First-principles data

crystal & symmetry & case & method & remark & result & experiment \\
\hline
tetragonal zirconium dioxide & - & - & PET-MAD-S 1.6+D3(BJ) (machine-learned potential) & - & elastic constant C$_{44}$ 33.04 GPa; ν$_{H}$ 0.314 & Poisson's ratio = 0.31 (tetragonal, TZP ceramic) \\
ordered GeS$_{0.5}$Se$_{0.5}$ & No. 166 & - & rev-vdW-DF2 & - & elastic constant C$_{44}$ 61.62 GPa; ν$_{H}$ 0.198; longitudinal sound velocity v$_{l}$ (polycrystalline) 4.965 km s⁻¹; polycrystalline transverse sound velocity 3.046 km s⁻¹; θ$_{D}$ from the mean sound velocity 358.3 K & - \\
La2YAl3O9 & P-3m1 & - & SevenNet-l3i5 (machine-learned potential) & - & elastic constant C$_{44}$ 66.53 GPa; ν$_{H}$ 0.289; longitudinal sound velocity v$_{l}$ (polycrystalline) 7.349 km s⁻¹; polycrystalline transverse sound velocity 4.001 km s⁻¹; θ$_{D}$ from the mean sound velocity 600.8 K & - \\
full-Heusler LiIrGa$_{2}$ & - & - & PBEsol & - & elastic constant C$_{44}$ 88.55 GPa; direction-averaged ω$_{p}$ 7.392 eV; ⟨ρλ⟩ (orientational average) 8.149 10⁻¹⁶ Ω m²; ν$_{H}$ 0.358 & - \\
In$_{2}$GaAs$_{3}$ & No. 156 & on the lattice of In2GaP3 & MACE-MPA-0 (machine-learned potential) & - & elastic constant C$_{44}$ 17.58 GPa; ν$_{H}$ 0.385; longitudinal sound velocity v$_{l}$ (polycrystalline) 4.437 km s⁻¹; polycrystalline transverse sound velocity 1.918 km s⁻¹; θ$_{D}$ from the mean sound velocity 221.2 K & - \\
YNi$_{2}$Si$_{2}$ & No. 139 & - & PET-MAD-S 1.6 (machine-learned potential) & - & elastic constant C$_{44}$ 96.60 GPa; ν$_{H}$ 0.269; longitudinal sound velocity v$_{l}$ (polycrystalline) 6.251 km s⁻¹; polycrystalline transverse sound velocity 3.516 km s⁻¹; θ$_{D}$ from the mean sound velocity 474.6 K & - \\
HfNbN$_{2}$ & No. 187 & - & PET-OMAD-S (machine-learned potential) & - & elastic constant C$_{44}$ 126.6 GPa; ν$_{H}$ 0.278; longitudinal sound velocity v$_{l}$ (polycrystalline) 6.267 km s⁻¹; polycrystalline transverse sound velocity 3.475 km s⁻¹; θ$_{D}$ from the mean sound velocity 520.1 K & - \\
ordered Ga$_{0.5}$Al$_{0.5}$Bi & No. 115 & - & LDA & doubtful & elastic constant C$_{44}$ 24.35 GPa; ν$_{H}$ 0.309; longitudinal sound velocity v$_{l}$ (polycrystalline) 3.261 km s⁻¹; polycrystalline transverse sound velocity 1.714 km s⁻¹; θ$_{D}$ from the mean sound velocity 180.7 K & - \\
Ti3Co3GeSi2 & P-62m & - & SevenNet-0 (machine-learned potential) & - & elastic constant C$_{44}$ 67.96 GPa; ν$_{H}$ 0.363; longitudinal sound velocity v$_{l}$ (polycrystalline) 6.348 km s⁻¹; polycrystalline transverse sound velocity 2.941 km s⁻¹; θ$_{D}$ from the mean sound velocity 416.1 K & - \\
SnSi3 & P-4m2 & - & PBEsol & - & elastic constant C$_{44}$ 56.22 GPa; ν$_{H}$ 0.245; Vickers hardness H$_{V}$ from an empirical formula 7.025 GPa; longitudinal sound velocity v$_{l}$ (polycrystalline) 6.162 km s⁻¹; polycrystalline transverse sound velocity 3.581 km s⁻¹; θ$_{D}$ from the mean sound velocity 414.6 K & - \\
Ba2GaTaN4 & P4mm & - & MACE-MPA-0+D3(BJ) (machine-learned potential) & - & elastic constant C$_{44}$ 34.28 GPa & - \\
Co$_{4}$Al$_{3}$Fe & No. 123 & - & EAM (force field) & - & elastic constant C$_{44}$ 84.67 GPa & - \\
anti-Ruddlesden-Popper Sr$_{4}$P$_{2}$O & No. 139 & - & SevenNet-0 (machine-learned potential) & - & elastic constant C$_{44}$ 26.96 GPa; ν$_{H}$ 0.278; longitudinal sound velocity v$_{l}$ (polycrystalline) 4.743 km s⁻¹; polycrystalline transverse sound velocity 2.631 km s⁻¹; θ$_{D}$ from the mean sound velocity 291.8 K & - \\
face-centered cubic gold & - & - & PBEsol & - & elastic constant C$_{44}$ 35.44 GPa; ν$_{H}$ 0.435; longitudinal sound velocity v$_{l}$ (polycrystalline) 3.289 km s⁻¹; polycrystalline transverse sound velocity 1.113 km s⁻¹; θ$_{D}$ from the mean sound velocity 146.7 K & C44 = 42 GPa (fcc, 298 K), Poisson's ratio = 0.44 (polycrystal, 295 K), longitudinal speed of sound = 3240 m/s (293 K, hard drawn), transverse speed of sound = 1.2 km/s (approximate), Debye temperature = 165 K (fcc, 0 K, calorimetric) \\
Au$_{3}$Cu$_{3}$Sn$_{5}$Sb & No. 156 & - & MACE-MPA-0 (machine-learned potential) & - & elastic constant C$_{44}$ 21.05 GPa; ν$_{H}$ 0.384; longitudinal sound velocity v$_{l}$ (polycrystalline) 3.108 km s⁻¹; polycrystalline transverse sound velocity 1.349 km s⁻¹; θ$_{D}$ from the mean sound velocity 162.5 K & - \\
ordered AlAs$_{0.5}$Sb$_{0.5}$ & No. 160 & - & SevenNet-0 (machine-learned potential) & - & elastic constant C$_{44}$ 20.84 GPa & - \\
Pt (platinum) & No. 225 & - & r2SCAN & - & elastic constant C$_{44}$ 61.39 GPa; ν$_{H}$ 0.408; longitudinal sound velocity v$_{l}$ (polycrystalline) 3.993 km s⁻¹; polycrystalline transverse sound velocity 1.577 km s⁻¹; θ$_{D}$ from the mean sound velocity 213.7 K & C44 = 76.5 GPa (fcc), Poisson's ratio = 0.377 (cast), longitudinal speed of sound = 4.08 km/s (polycrystal), transverse speed of sound = 1730 m/s (293 K), Debye temperature = 240 K (fcc) \\
Hf$_{4}$C$_{3}$Si & No. 194 & - & PET-MAD-S 1.6 (machine-learned potential) & - & elastic constant C$_{44}$ 143.2 GPa; ν$_{H}$ 0.228; longitudinal sound velocity v$_{l}$ (polycrystalline) 5.489 km s⁻¹; polycrystalline transverse sound velocity 3.259 km s⁻¹; θ$_{D}$ from the mean sound velocity 445.4 K & - \\
Hg2Zn2S3Se & P3m1 & - & MACE-MPA-0 (machine-learned potential) & - & elastic constant C$_{44}$ 17.01 GPa; ν$_{H}$ 0.334; longitudinal sound velocity v$_{l}$ (polycrystalline) 3.654 km s⁻¹; polycrystalline transverse sound velocity 1.823 km s⁻¹; θ$_{D}$ from the mean sound velocity 209.8 K & - \\
Pd & Fm-3m & - & r2SCAN & - & elastic constant C$_{44}$ 61.21 GPa & C44 = 71.73 GPa (cubic, single crystal, 300 K) \\
Ga$_{3}$P$_{2}$As & No. 119 & - & PET-OMAD-S (machine-learned potential) & - & elastic constant C$_{44}$ 56.13 GPa; ν$_{H}$ 0.256; Vickers hardness H$_{V}$ from an empirical formula 6.437 GPa; longitudinal sound velocity v$_{l}$ (polycrystalline) 5.332 km s⁻¹; polycrystalline transverse sound velocity 3.053 km s⁻¹; θ$_{D}$ from the mean sound velocity 366.4 K & - \\
VW$_{4}$GeSi$_{9}$ & No. 107 & - & MACE-MPA-0 (machine-learned potential) & - & elastic constant C$_{44}$ 159.8 GPa & - \\
CoCuSn & P63/mmc & - & MACE-MPA-0 (machine-learned potential) & - & elastic constant C$_{44}$ 27.81 GPa & - \\
tetragonal sodium tantalate & No. 127 & - & PBEsol & - & elastic constant C$_{44}$ 87.84 GPa; ν$_{H}$ 0.185; longitudinal sound velocity v$_{l}$ (polycrystalline) 6.522 km s⁻¹; polycrystalline transverse sound velocity 4.054 km s⁻¹; θ$_{D}$ from the mean sound velocity 582.1 K & - \\